DFT results

At the r2SCAN meta-GGA level, SmRh2 (space group Fd-3m) (remark: 4f moments left out) shows a magnetic moment per atom of 0.00 μ_B/atom. Experiment gives it a saturation moment per atom of 0.177 μB (cubic Laves).

At the r2SCAN meta-GGA level, B1 ZnO shows an E_f of -1.53 eV per atom. In the lab, ZnO (wurtzite, P63mc) shows a formation enthalpy of -83.17 kcal/mol.

According to DFT (PBE), the CdPt3(010) surface (space group #65) has a surface formation energy of 1.29 J m-2.

At the HSE06 hybrid DFT level, cubic HfSrO3 (space group #221) shows a theoretical minimum vertical gap between the valence and conduction bands of 5.65 eV. When HfSrO3 (Pnma) is measured, the band gap is 6.1 eV (film, spectroscopic ellipsometry).

At the HSE06 hybrid DFT level, SnGeO3 (space group #148) shows a theoretical minimum vertical gap between the valence and conduction bands of 3.91 eV.

At the HSE06 defect energies in mass action level, a 4H-SiC crystal grown in hydrogen (10^−1 bar, 1200 °C, anion share 1) with Al incorporated at 10^17.8 cm⁻³ and then heat-treated at 1200 °C (remark: hydrogen from H2 or its compound with the anion, whichever gives it the lower chemical potential; an upper limit) shows a log10 of the number of compensating elementary charges per cm³ of 12.

At the r2SCAN meta-GGA level, LaPtSi (space group I41md) shows a volumetric mass density of 9.02 g/cm^3, a formation energy with respect to competing phases of -62 meV per atom, a cohesive energy Ec of 6.00 eV per atom and an electronic density of states at the Fermi level N(EF) of 0.62 per eV per atom.

According to PBEsol, Si: the Si(001) surface with 1 N and 1 H added, and 3 Si removed, structure 71dc56 has an E − E_start of -1.37 eV.

According to DFT (PBE), the (100) surface of KAu4Sn2 (space group I4/mcm) (another cut) has a surface formation energy of 0.39 J m-2.

According to DFT (PBEsol), ⅓ F + ⅓ NC + ⅓ P on the C face of 3C-SiC(111) at +3% strain (remark: counted from the hydrogen-terminated face) has a change in surface stress of -4.92 N/m.

At the PET-MAD, on a structure that it relaxed and DFT didn't level, the Pt3LaB(111) surface (space group #99) shows an E_ads(H) (MLIP relaxation and energy) of -0.61 eV, a CH3 adsorption energy from relaxation with a machine-learned potential of 0.24 eV and a MLP-predicted Ead of H minus that of CH3 on the MLP-relaxed structure of -0.85 eV.

At the band alignment (HSE06, as a correction to r2SCAN+rVV10) level, the WLiCsO4(110) surface (space group #216) (against: GaAs) shows a ΔEc relative to GaAs (HSE06, most stable surface) of 1.45 eV, a HSE06 valence band offset (hole barrier) from GaAs at the most stable surface of 3.03 eV and a HSE06 min(CBO, VBO) vs. GaAs of 1.45 eV.

At the r2SCAN meta-GGA level, NaKSiH6 (space group #216) shows a V/N of 11.5 Å^3/atom.

At the DFT (PBEsol) level, AlSb on GaSb at +1% strain, cation first shows an unsigned barrier strain of 0.246 %.

At the r2SCAN meta-GGA level, V2IrInO8 (space group #12) shows a magnetic moment per atom of 0.00 μ_B/atom.

At the r2SCAN level, diamond NV⁻ (cap Ge, ε = (+2, +2, +2)%) shows a zero-phonon line of 1.666 eV, a HR parameter S of 2.31 and a Stark dipole (z component) of 2.00 D.

At the DFT (PBEsol) level, Na5K2O2Br3 (space group #139) shows an E_f of -1.45 eV per atom.

At the r2SCAN meta-GGA level, Sn3GaHf5 (space group #193) shows a V/N of 20.7 Å^3/atom.

At the r2SCAN meta-GGA level, Nb2CuNaS4 (space group #166) shows a V/N of 18.0 Å^3/atom.

According to r2SCAN meta-GGA, the V2HfScSi2(10-12) surface (space group #164) has a workfunction of 3.82 eV.

At the r2SCAN meta-GGA level, InIrSc (space group #62) shows a V/N of 19.4 Å^3/atom.

According to r2SCAN meta-GGA, Rh2TbSi2 (space group #139) has a V/N of 16.3 Å^3/atom. Experiment gives it a volume of 16.22 Å³/atom (diffraction).

At the r2SCAN+rVV10 level, the (0001) surface of CsTa3SnSb4 (space group P6/mmm) shows a surface formation energy of 0.25 J m-2.

According to r2SCAN+rVV10, CsBS2 (space group #15) has a magnetic moment per atom of 0.00 μ_B/atom.